Experimentally, Y2Mo4O15 (P21/c) has a volume of 15.79 Å³/atom (293 K, diffraction). Within BEEF-vdW, Y2Mo4O15 (P21/c, No. 14) is found to have an average volume per atom of 17.0 Å³ per atom.

ErCl3 (erbium chloride) (C2/m, No. 12) was studied in HSEsol (remark: 4f levels left out), where its computed minimum vertical gap between the valence and conduction bands equals 6.52 eV.

Within PBE+D3, 6H-B Ba3NiSb2O9 is found to have a spin moment at the Ni site of 1.46 Bohr magnetons.

Experiment gives SrCN2 (R-3m) a volume of 17.12 Å³/atom (293 K, diffraction). Within BLYP, beta-SrCN2 (R-3m) is found to have an average volume per atom of 18.0 Å³ per atom.

As measured, Mn3Ta2O8 (I41/a) has a volume of 11.81 Å³/atom (100 K, diffraction). Mn3Ta2O8 (I41/a, No. 88) was studied in RPBE, where its average volume per atom equals 12.8 Å³ per atom.

When CdO (Fm-3m) is measured, the highest zone-centre phonon is 262 cm⁻¹ (rocksalt, infrared measurements). Within DFT-PBEsol, CdO (cadmium oxide) (Fm-3m, No. 225) (remark: without LO-TO splitting) is found to have a highest optical phonon frequency at Γ of 253 cm^-1.

As measured, LiMgPO4 (Pnma) has a static permittivity of 6.4 (ceramic, sintered at 950 °C). Within DFT-HSE06, olivine-type lithium magnesium phosphate is found to have a static dielectric constant of 7.6.

When I (Cmce) is measured, the refractive index is 3.34 (at 1800 nm). orthorhombic I (Cmce) was studied in DFT-r2SCAN (remark: of the electrons alone, at long wavelengths), where its n equals 3.00 and its birefringence magnitude equals 2.32.

Experiment gives K3Cu3Th2S7 (Pbcn) a volume of 23.32 Å³/atom (273 K, diffraction). K3Cu3Th2S7 (Cmcm) was studied in SCAN, where its average volume per atom equals 23.4 Å³ per atom.

In experiments on LuFeO3 (Pnma), the saturation moment per atom is 0.0108 μB (orthoferrite, in a saturating field, weak ferromagnetic moment of canted antiferromagnet). orthorhombic LuFeO3 (Pnma) was studied in DFT-r2SCAN (remark: in its own antiferromagnetic order), where its net magnetization equals 0.00 μ_B/atom.

Experiment gives CaF2 (Fm-3m) a refractive index of 1.4339 (fluorite, at 589 nm). Experiment gives CaF2 (Fm-3m) a size of the birefringence of 0.0025 (evaporated film, from columnar microstructure, optic axis normal to film). α-calcium fluoride was studied in DFT-PBEsol (remark: of the electrons alone, at long wavelengths), where its n equals 1.52 and its birefringence magnitude equals 0.000.

Experimentally, MnCl2 (R-3m) has a formation enthalpy of -115.2 kcal/mol, or -1.665 eV/atom (CdCl2 type, 298 K). Within rev-vdW-DF2, scacchite (manganese(II) chloride) is found to have a formation energy per atom of -1.22 eV per atom.

As measured, ZnF2 (P42/mnm) has a bulk modulus of 105.2 GPa (adiabatic). Within BEEF-vdW, rutile ZnF2 (P42/mnm) is found to have a B0 of 89 GPa.

Measurements on Pd2In3 (P-3m1) find a formation enthalpy of -276.2 kJ/mol (powder, 320 K, liquid-tin solution calorimetry). Within SCAN, Pd2In3 (P-3m1, No. 164) is found to have a formation energy per atom of -0.56 eV per atom.

Experimentally, Bi2Ga4O9 (Pbam) has a volume of 12.95 Å³/atom (300 K, diffraction). Within vdW-DF3-opt2, Bi2Ga4O9 (Pbam) is found to have an average volume per atom of 13.2 Å³ per atom.

As measured, Ba2BiFeS5 (Pnma) has a band gap of 1.28 eV (orthorhombic Pnma, powder, UV-vis-NIR absorption). Ba2BiFeS5 (Pnma, No. 62) was studied in B3LYP, where its computed minimum vertical gap between the valence and conduction bands equals 2.70 eV.

Measurements on YTiO3 (Pnma) find a saturation moment per atom of 0.168 μB (orthorhombic GdFeO3-type perovskite, single crystal, 5 K, SQUID magnetometry). perovskite YTiO3 was studied in LAK, where its net magnetization equals 0.20 μ_B/atom.

Experimentally, Fe3Si (Fm-3m) has an ordered moment of 2.3 μB (D03, for Fe, B site, approximate, neutron diffraction). Within BLYP, Fe3Si (Fm-3m) is found to have a spin moment at the Fe site of 2.53 Bohr magnetons.

When CuFeO2 (R-3m) is measured, the ordered moment is 4.4 μB (for Fe, by neutron diffraction). Within B3LYP, delafossite cuprous ferrite is found to have a spin moment at the Fe site of 3.99 Bohr magnetons.

Experimentally, MnSi (P213) has a formation enthalpy of -60.2 kJ/mol. Within DFT-PBE, B20 manganese monosilicide (P213, No. 198) is found to have a formation energy per atom of -0.45 eV per atom.

Experimentally, K2Mn(SO4)2(H2O)2 (phase not stated) has a formation enthalpy of -743.7 kcal/mol, or -1.697 eV/atom (298 K). Within PBE0, K2Mn(SO4)2·2H2O (P-1, No. 2) is found to have a formation energy per atom of -1.61 eV per atom.

Within DFT-PBE, TlBiTe2 (thallium bismuth telluride) (R-3m, No. 166) is found to have an average volume per atom of 36.3 Å³ per atom.

Measurements on YPd3 (Pm-3m) find a volume of 16.89 Å³/atom (diffraction). L12 YPd3 (Pm-3m) was studied in DFT-r2SCAN, where its average volume per atom equals 17.2 Å³ per atom.

Within RPBE, perovskite BaZrS3 (Pnma) is found to have an electronic dielectric constant of 9.08.

Measurements on SnO2 (P42/mnm) find an electronic permittivity of 3.9 (rutile). Within DFT-PBE, rutile SnO2 (P42/mnm) is found to have an electronic dielectric constant of 4.85.

Within rev-vdW-DF2, Reuss's bound, as under hydrostatic pressure, paraelectric antimony sulfoiodide is found to have a B0 of 19 GPa.

Within r2SCAN+D3, Be3Mn4Si3O12S (P-43n, No. 218) (remark: D3 may have made this false) is found to have a spin moment at the Mn site of 4.02 Bohr magnetons.

As measured, Be3Al2Si6O18 (P6/mcc) has a shear modulus of 78.76 GPa (beryl, single crystal, 298 K, sample of density 2.724 g/cm3, Hill average from single-crystal elastic constants, ultrasonic pulse), a Poisson's ratio of 0.309 (beryl, single crystal, 298 K, sample of density 2.698 g/cm3, Hill average from single-crystal elastic constants, ultrasonic pulse), a C11 of 308.5 GPa (hexagonal, single crystal, 298 K), a C12 of 128.9 GPa (hexagonal, single crystal, 298 K) and a C13 of 118.5 GPa (hexagonal, single crystal, 298 K). Be3Al2Si6O18 (P6/mcc) was studied in DFT-PBE, where its orientation-averaged shear modulus G equals 72.2 GPa, its polycrystalline Young's modulus E equals 190 GPa, its isotropic Poisson's ratio equals 0.313, its elastic tensor component C11 equals 285 GPa, its elastic tensor component C12 equals 121 GPa and its elastic tensor component C13 equals 112 GPa.

In the lab, Bi2I4O13 (P212121) shows a = 5.683, b = 12.394, c = 16.849 Å (163 K, diffraction, on the paper's own axes). Within revPBE+D3, Bi2I4O13 (P212121, No. 19) is found to have a cell length a of 5.741 Å, a lattice parameter b of 12.439 Å and a unit-cell parameter c of 17.038 Å.

Experiment gives VB2 (P6/mmm) a = 3.006, c = 3.056 Å. AlB2-type VB2 (P6/mmm) was studied in HSEsol, where its cell length a equals 2.965 Å and its unit-cell parameter c equals 2.955 Å.

Th2S3 (thorium sesquisulfide) (Pnma, No. 62) was studied in r2SCANh, where its net magnetization equals 0.00 μ_B/atom.

Experiment gives ZrFe2 (Fd-3m) an ordered moment of 0.32 μB (for Zr, opposite to the moments of iron, at 4.2 K, by polarised neutron diffraction, on a single crystal) and an ordered moment of 2.11 μB (for Fe, leaving out a diffuse negative magnetisation, at 4.2 K, by polarised neutron diffraction, on a single crystal). Within PBE+D3, MgCu2-type ZrFe2 is found to have a spin moment at the Zr site of 0.36 Bohr magnetons and a spin moment at the Fe site of 1.81 Bohr magnetons.